DFT results

- Cu2InGaSe2Te2 (C2), -3% biaxial strain in the (001) plane: PET-OMAD-S (machine-learned potential) volume 24.6 Å³ per atom
- Ag<sub>4</sub>Ti<sub>3</sub>Zr (P4mm, no. 99): r2SCAN meta-GGA volume 17.7 Å³ per atom
- InB<sub>3</sub>Sb<sub>2</sub>As<sub>2</sub> (Amm2, no. 38): GGA-PBEsol volume 19.0 Å³ per atom
- Pt<sub>5</sub>PdLa<sub>4</sub>Ca<sub>2</sub> (I4/mmm, no. 139): HSE06 hybrid DFT volume 23.7 Å³ per atom
- cubic antiperovskite Ca<sub>3</sub>GeO, under 2 GPa: r2SCAN meta-GGA volume 20.2 Å³ per atom [measured: Ca3GeO (Pm-3m) at ambient pressure: volume = 21.14 Å³/atom (diffraction)]
- SnGeSTe (Cm, no. 8): GGA-PBEsol volume 25.1 Å³ per atom
- Sr2CaAu (P4mm): r²SCAN+rVV10 volume 36.6 Å³ per atom
- HfTiSn2C4 (P3m1): r2SCAN meta-GGA volume 15.3 Å³ per atom
- Pb<sub>2</sub>Ge<sub>3</sub>C (Cm, no. 8), under 6 GPa: r²SCAN+rVV10+SOC volume 21.8 Å³ per atom
- TaZr2C3 (P4/nmm): r2SCAN meta-GGA volume 12.4 Å³ per atom
- SnGeSeTe (P4mm, no. 99), under 3 GPa: r2SCAN meta-GGA (remark: doubtful: the cells may differ in a second way, such as a distortion that only some of them made, so their differences needn't come from the stated change) volume 26.6 Å³ per atom
- NiTa<sub>3</sub> (Pm-3n, no. 223): r²SCAN+rVV10 volume 16.1 Å³ per atom
- Au2AsPO8 (C2): GGA-PBEsol volume 15.1 Å³ per atom
- Au<sub>4</sub>SrBa (P6/mmm, no. 191): GGA-PBEsol volume 25.8 Å³ per atom
- InAl<sub>3</sub>S<sub>4</sub>Se<sub>2</sub> (Cm, no. 8): HSE06 hybrid DFT volume 26.3 Å³ per atom
- W<sub>5</sub>Mo<sub>3</sub> (C2, no. 5): GGA-PBEsol volume 15.6 Å³ per atom